Computed values

When ScZrPCl2 (space group P3m1, No. 156) is calculated with r²SCAN+rVV10, from the optical spectrum, the free-carrier plasma frequency ωp is 3.82 eV.

We ran r²SCAN, of the electrons alone, at long wavelengths on Li2MgGeO4 (space group Pmn21) and found that its RI is 1.675 and its Δn is 0.032.

Experiment gives NaI (Fm-3m) a static permittivity of 7.28 (293 K). We ran r²SCAN+rVV10 on sodium iodide (space group F-43m, No. 216) and found that its static relative permittivity is 3.9.

When NaLiZn2P2 (space group P-3m1) is calculated with r²SCAN+rVV10, the mean atomic volume is 17.6 Å³/atom.

We ran r²SCAN+rVV10 on Li6SiAs (space group P-6m2) and found that its mean atomic volume is 16.2 Å³/atom.

When LiBaYO3 (space group Cmcm) (temperature: 300) is calculated with r²SCAN+rVV10, the lattice thermal conductivity along the most conductive direction at 300 K (BTE, r2SCAN) is 6.38 W/mK, the lattice thermal conductivity along the least conductive direction at 300 K (dispersion-corrected r2SCAN) is 2.77 W/mK, the ratio of the largest to the smallest principal lattice thermal conductivity at 300 K in r2SCAN with van der Waals interactions is 2.3, the average lattice thermal conductivity κL at 300 K without isotope scattering (Boltzmann transport equation, r2SCAN) is 4.58 W/mK, the mean fractional phonon linewidth ⟨Γ/ω⟩ at T = 300 K from vdW-corrected r²SCAN is 2.5 % and the proportion of heat-carrying phonon scattering due to four-phonon interactions in an r2SCAN BTE calculation at 300 K is 9 %.

When NaAlSiS4 (space group I-4, No. 82) is calculated with r²SCAN, the static relative permittivity is 6.0.

When Tl4AuTe2I (space group I4/mcm, No. 140) (no spin) is calculated with r²SCAN+rVV10, the density is 9.00 g/cm3, the atomization energy per atom is 2.70 eV atom⁻¹ and the electronic DOS g(EF) is 0.126 per eV per atom.

When Mg3Ag12Cd3Al2 (space group R32, No. 155) is calculated with r²SCAN, the mean atomic volume is 18.0 Å³/atom.

We ran r²SCAN+rVV10 on KCdSb (space group Pnma, No. 62) and found that its formation enthalpy is -0.52 eV atom⁻¹.

We ran r²SCAN+rVV10 on La2Pt2I (space group P63/mmc) and found that its formation enthalpy is -1.24 eV atom⁻¹.

We ran r²SCAN, from the optical spectrum on LiRhAl2 (space group Fm-3m, No. 225) and found that its free-carrier plasma frequency ωp is 7.35 eV.

When ZrSe2S (space group P21/m) is calculated with r²SCAN+rVV10, the min ω_opt(Γ) is 44 cm^-1 and the ω_max(Γ) with LO–TO splitting is 356 cm^-1.

We ran r²SCAN on NaHf3HF12 (space group C2/c) and found that its formation enthalpy is -3.56 eV atom⁻¹.

We ran r²SCAN on Y2WRuB4 (space group P2_1/m, No. 11) and found that its net magnetization is 0.00 μ_B/atom.

We ran PBEsol, for the best-conducting or the mean polarisation on Sc4Pt3 (space group P4/mmm, No. 123) (wavelength: 633, thickness: 10) and found that its first plasmon energy Ep (best-conducting or mean polarisation) is 12.54 eV.

When ZrGeTe3Se (space group P2_1/m, No. 11) is calculated with r²SCAN, averaged at 300 K, the average hole effective mass is 0.47 m₀.

We ran r²SCAN+rVV10 on BaAu2GeSe4 (space group P-42_1c, No. 114) and found that its electron band mass is 0.46 m₀.

When CaAgSn (space group Pnma, No. 62) is calculated with r²SCAN, the formation enthalpy is -0.54 eV atom⁻¹.

We ran HSE on thallium hexafluoroantimonate (space group R-3m, No. 166) and found that its computed bandgap is 5.39 eV.

We ran r²SCAN, from the optical spectrum on Ba2TiNbO5S (space group P4mm, No. 99) (wavelength: 633, thickness: 10) and found that its free-carrier plasma frequency ωp is 2.23 eV.

We ran PBEsol, for the best-conducting or the mean polarisation on SrZn2 (space group Imma, No. 74) (wavelength: 633, thickness: 10) and found that its first plasmon energy Ep (best-conducting or mean polarisation) is 10.46 eV.

We ran r²SCAN on ThCuAsO (space group P4/nmm, No. 129) and found that its net magnetization is 0.00 μ_B/atom.

We ran GGA-PBEsol on NiAs-type scandium monotelluride and found that its ρ(300 K) is 46.5 micro-ohm cm.